| compound | symmetry | case | functional | remark | result | experimental value |
|---|---|---|---|---|---|---|
| C4H6Cl10Sn4 | P-1, triclinic | - | LDA | - | average electron effective mass 1.44 m_e | - |
| RbMnBiCl6 | P312, trigonal | - | r2SCAN | - | average volume per atom 33 Å3/atom | - |
| Y2FeCo3 | R-3m, rhombohedral | - | PET-OMat-S (machine-learned potential) | - | formation energy from the elements -0.2 eV/atom | - |
| CaCuAuSn2 | Cm, monoclinic | - | HSE06 | - | calculated electronic band gap 0.0 eV | - |
| zinc monoxide | P3m1, trigonal | ε_[11-20] = +2.4%, uniaxial | PET-MAD-S 1.6 (machine-learned potential) | - | average volume per atom 12 Å3/atom | unstrained ZnO (P63mc): volume 11.90 Å³/atom (293 K, diffraction) |
| Be2NiPdO6 | R3, rhombohedral | - | PBEsol | doubtful: it relaxed to a cell whose proportions differ from the given one's by over 8% | formation energy from the elements -1.3 eV/atom | - |
| CoPtSi4 | P4/mmm, tetragonal | - | PET-OMat-S (machine-learned potential) | - | single-crystal elastic constant C44 45.58 GPa; Hill-averaged Poisson ratio 0.360; longitudinal sound velocity vl (polycrystalline) 5.503 km/s; transverse wave speed cT in a polycrystalline solid 2.577 km/s; Debye temperature from elastic constants 354.9 K | - |
| beta-magnesium molybdate | C2/m, monoclinic | ε_[100] = +4.5%, uniaxial | SevenNet-l3i5 (machine-learned potential) | - | average volume per atom 14 Å3/atom | unstrained MgMoO4 (C2/m): volume 13.23 Å³/atom (293 K, diffraction) |